First-principles data

## (210) Ca6MoO8 surface in Fm-3m
r2SCAN results
surface energy: 1.22 J/m2

## Be2GeSiP4 in I-4
HSE06 results
calculated band gap: 1.57 eV

## MgNi2O4 in I4_1/amd
r2SCAN+U results
free path beyond which half of the heat is carried at 300 K by the Boltzmann equation in r2SCAN+U: 78.5 nm
share of the heat-carrying phonons' scattering that is by four-phonon collisions at 300 K by the Boltzmann equation in r2SCAN+U: 2.3 %

## chalcopyrite AgAlS2 in I-42d
r2SCANh results
calculated band gap: 3.18 eV
experiment: band gap = 3.13 eV (chalcopyrite)

## (210) La2TiO5 surface in Pnma
r2SCAN results
surface energy: 0.66 J/m2

## Ti4CN3 in R-3m
r2SCAN results
spread of the superconducting gap over the Fermi surface in r2SCAN: 44 %
coherence length without defects: 94 nm
London penetration depth without defects in r2SCAN: 39 nm
product of λ and the phonons' mean square energy in r2SCAN: 1184 meV²
logarithmic mean energy of the phonons that couple in r2SCAN: 36.3 meV

## Zn2VN3 in Cmc2_1
r2SCAN results
lattice thermal conductivity along a at 300 K by the Boltzmann equation in r2SCAN: 27.16 W/(m K)
lattice thermal conductivity along b at 300 K by the Boltzmann equation in r2SCAN: 26.98 W/(m K)
lattice thermal conductivity along c at 300 K by the Boltzmann equation in r2SCAN: 28.60 W/(m K)
free path beyond which half of the heat is carried at 300 K by the Boltzmann equation in r2SCAN: 286.8 nm
mean lattice thermal conductivity with one isotope of each element at 300 K by the Boltzmann equation in r2SCAN: 28.56 W/(m K)
share of the heat-carrying phonons' scattering that is by four-phonon collisions at 300 K by the Boltzmann equation in r2SCAN: 6.2 %

## NaYSiO4 in Pnma, (121) surface
r2SCAN results
surface energy: 1.24 J/m2

## PdAs in P-3m1
r2SCAN results
bulk modulus: 113 GPa

## Ba4Ta25O40 in P2/m
r2SCAN, for the best-conducting or the mean polarisation results
remark: above a zero of ε1 at 0.72 eV that is too damped to count
energy of the lowest plasmon for the best-conducting or the mean polarisation: 13.88 eV

## LiFeP in P4/nmm
r2SCAN+rVV10 results
largest atomic moment: 2.32 μB
magnetisation: 0.00 T
size of the spin polarisation at Fermi level: 0.00 %
lead of parallel spins over the best other order: -151 meV per magnetic atom

## Ni5O4(AsO4)2 in C2/m
r2SCAN results
largest atomic moment: 1.37 μB
magnetisation: 0.00 T
size of the spin polarisation at Fermi level: 95 %
lead of parallel spins over the best other order: -17 meV per magnetic atom

## Mg4CdS5 in R3m
r2SCAN results
bulk modulus: 60 GPa

## MnB4 in Pnnm
r2SCAN results
largest atomic moment: 0.74 μB
magnetisation: 0.00 T
size of the spin polarisation at Fermi level: 0.00 %
lead of parallel spins over the best other order: -15 meV per magnetic atom

## AgGa5S8 in P-42m
r2SCAN results
bulk modulus: 45 GPa

## Ba4Nb2WO12 in R3m
r2SCANh, of the electrons alone, at long wavelengths results
birefringence: 0.121
refractive index: 2.096

## Sr3FeSi2O8 in Pmc21
r2SCAN+U results
formation energy: -2.99 eV/atom

## VReO4 in Cmmm, double counting: following, bands: r2scan, kelvin: 600, wavelength: 633
r2SCAN+DMFT at 600 K with no U on the anions, paramagnetic results
energy of the lowest plasmon by DMFT, for the best-conducting or the mean polarisation: 2.56 eV

## B2 IrAl in Pm-3m
r2SCAN results
formation energy: -1.04 eV/atom
experiment: formation enthalpy = -185.5 kJ/mol (powder, direct synthesis calorimetry)

## Li2BaSiTe4 in I-42m
AMSET without the carriers' screening of phonons (r2SCAN's bands fitted to HSE06's, with spin-orbit coupling) results
share of polar phonons in the pure crystal's scattering of electrons at 900 K: 98 %
ratio of the best axis's peak power factor with electrons at 900 K by AMSET to the worst axis's at that doping: 1.2
peak power factor with electrons at 900 K by AMSET along the best axis: 5.2 μW/(cm K²)
conductivity with 10¹⁹ electrons per cm³ at 900 K by AMSET: 26 S/cm
mobility with 10¹⁹ electrons per cm³ at 900 K by AMSET: 16 cm²/(V s)

## (001) Pt4Si surface in P4/nmm
r2SCAN results
surface energy: 1.84 J/m2

## MgCrO4 in C2/m
HSE06 results
calculated least direct gap: 3.94 eV
density: 3.13 g/cm³
energy above competing phases: 18 meV/atom

## monoclinic BiScO3
HSE06 results
electronic permittivity: 4.82
lowest optical vibration at Γ: 52 cm⁻¹
highest vibration at Γ, with the longitudinal shift: 667 cm⁻¹

## (100) BaSrPb2O6 surface in Pmn2_1
r2SCAN results
surface energy: 0.99 J/m2